Crystal & Space group & System & Method & Remark & Result & measured \\
\hline
intermetallic Ni3SnIn2 & P-6m2 & - & MACE-MPA-0 (machine-learned potential) & - & average volume per atom 17.5 Å³/atom & - \\
intermetallic LuIr & Pm-3m & on the lattice of ScIr & DFT-PBEsol & - & average nearest-neighbor distance ⟨dNN⟩ 2.764 Å; average of the 8 shortest interatomic distances from the Lu site 2.764 Å & - \\
δ-Ni2Al3 & - & - & PET-OMAD-S (machine-learned potential) & - & elastic constant C44 88.10 GPa; VRH Poisson's ratio 0.228; longitudinal sound velocity vl (polycrystalline) 7.135 km/s; transverse elastic wave velocity in the polycrystal 4.236 km/s; Debye characteristic temperature from elastic data 586.5 K & - \\
α-quartz SiO2 & P3121 & - & DFT-PBEsol & without LO-TO splitting & highest optical phonon frequency at Γ 1140 1/cm & highest zone-centre phonon 1157 cm⁻¹ (1.5 K, infrared reflectivity fit) \\
fluorite-type purple gold & - & at 5 GPa & DFT-PBEsol & - & lattice constant a 5.924 Å; crystal density 8.017 g/cm^3; average nearest-neighbor distance ⟨dNN⟩ 2.565 Å; shortest Au–neighbor distance in the first coordination shell 2.565 Å; maximum first-shell Au–neighbour separation r_max 2.565 Å; volume change -3.893 % & AuAl2 (C1, Fm-3m) at ambient pressure: density 7.5 g/cm³; AuAl2 (Fm-3m) at ambient pressure: a = 5.988 Å (4.2 K) \\
intermetallic TiRhAl2 & P4/mmm & - & DFT-PBEsol & without LO-TO splitting & highest optical phonon frequency at Γ 388 1/cm & - \\
rock-salt RbBr & Fm-3m & - & DFT-PBE & - & calculated Eg (direct) 4.193 eV & band gap 7.2 eV \\
Ag (elemental silver) & - & +0.75% biaxial strain in the (001) plane & DFT-PBEsol & doubtful: the k-mesh, or the interpolation on it, may be too coarse & crystal density 10.76 g/cm^3; average nearest-neighbor distance ⟨dNN⟩ 2.856 Å; shortest Ag–neighbor distance in the first coordination shell 2.856 Å; lattice strain Δd/d0 of the (001) planes -1.401 % & unstrained Ag (cubic, Fm-3m): density 10.49 g/cm³ \\
Al2PAs & P-4m2 & - & DFT-PBEsol & without LO-TO splitting & highest optical phonon frequency at Γ 414 1/cm & - \\
Cu2InGaTe4 (copper indium gallium telluride) & I-4 & - & DFT-PBEsol & doubtful: differences from other cells or methods may come from unequal k-meshes, smearings or other settings & linear CTE α_avg (300 K) 7.514 ppm/°C; average Grüneisen parameter at 300 K 0.849 & - \\
shandite-type Sn2Ni3S2 & R-3m & +1.5% biaxial strain in the (0001) plane, other dimensions held & DFT-PBEsol & - & average nearest-neighbor distance ⟨dNN⟩ 2.323 Å; shortest S–neighbor distance in the first coordination shell 2.163 Å; maximum first-shell S–neighbour separation r_max 2.163 Å & - \\
rock salt calcium sulphide & Fm-3m & - & PBE0 & - & calculated Eg (direct) 4.973 eV & smallest direct gap 5.34 eV (NaCl structure, 2 K, at X) \\
rock-salt CaSe & Fm-3m & - & GW (G₀W₀@PBE) & - & calculated band-gap energy 3.60 eV & band gap 3.85 eV (NaCl type, single crystal, 2 K, indirect, X conduction band to Γ valence band) \\
CaC2 (calcium acetylide) & I4/mmm & at 10 GPa & DFT-PBEsol & without LO-TO splitting & highest optical phonon frequency at Γ 1886 1/cm & CaC2 (I4/mmm) at ambient pressure: highest zone-centre phonon 1860 cm⁻¹ (powder) \\
intermetallic LaIr2 & Fd-3m & - & DFT-r2SCAN & - & electron mean free path at 300 K 6.698 nm & - \\
Ir (iridium) & - & - & DFT-r2SCAN & - & electron-phonon mass enhancement parameter λ 0.429; electron mean free path at 300 K 8.521 nm & electron–phonon coupling constant 0.33 (by McMillan's formula, from Tc and Debye temperature, assuming mu* = 0.13) \\